DFT results

| crystal | symmetry | case | functional | result | measured |
|---|---|---|---|---|---|
| BAl4Sb5 | I-4 | - | HSE06 | calculated smallest direct gap 2.120 eV | - |
| AgGaSiSe<sub>4</sub> | No. 82 | - | HSE06 | calculated smallest direct gap 2.818 eV | - |
| Cl6K2LaRb | R3, no. 146 | uniaxial strain ε = +1.5% along [0001] | r2SCANh | calculated smallest direct gap 6.723 eV | - |
| Ga5Sb3Se3 | Pmm2 | - | HLE17 | calculated smallest direct gap 0.425 eV | - |
| KRb3Ag4Se4 | I4mm | under +3.6% shear between [001] and [110] | r2SCANh | calculated smallest direct gap 1.498 eV; energy relative to the unstrained cell 1.119 meV/atom; shear stress 0.360 GPa | - |
| GeAsSe | No. 52 | +1.5% uniaxial strain along [010] | LDA | calculated smallest direct gap 1.511 eV | - |
| Ba<sub>2</sub>BiTaO<sub>6</sub> | No. 148 | - | mTASK | calculated smallest direct gap 3.563 eV | Ba2BiTaO6 (R-3): band gap 3.2 eV (film, 40 nm, optical absorption) |
| NaLaAuSb | No. 216 | on the lattice of NaLaAuBi | MGGAC | calculated smallest direct gap 0.675 eV | - |
| Sb<sub>4</sub>S<sub>3</sub>SeTe<sub>2</sub> | No. 160 | - | rVV10 | calculated smallest direct gap 0.301 eV | - |
| ZrPbO<sub>4</sub> | No. 88 | - | HSE06 | calculated smallest direct gap 2.984 eV; hole mass (harmonic mean over directions) 3.406 m_e | - |
| In<sub>3</sub>GaP<sub>3</sub>As | No. 8 | -2.4% biaxial strain in the (001) plane | DSH | calculated smallest direct gap 1.225 eV | - |
| Li2TaNbO6 | Amm2 | +1% biaxial strain in the (001) plane | revPBE0+SOC | calculated smallest direct gap 5.917 eV | - |
| CdPb<sub>4</sub>Te<sub>5</sub> | No. 139 | - | HSE06 | calculated smallest direct gap 1.329 eV; hole mass (harmonic mean over directions) 0.161 m_e | - |
| ScBS<sub>3</sub> | No. 167 | - | B3LYP | calculated smallest direct gap 3.299 eV | - |
| SrNiF<sub>6</sub> | No. 166 | -4.5% biaxial strain in the (11-20) plane, other dimensions held | PBE0 | calculated smallest direct gap 4.534 eV | - |
| orthorhombic copper zinc silicon sulfide | - | +0.75% biaxial strain in the (001) plane | DD-RSH-CAM | calculated smallest direct gap 3.257 eV | unstrained Cu2ZnSiS4 (wurtz-stannite, Pmn21): smallest direct gap 3.39 eV (single crystal, E perpendicular to c, extrapolated to 0 K, piezoreflectance) |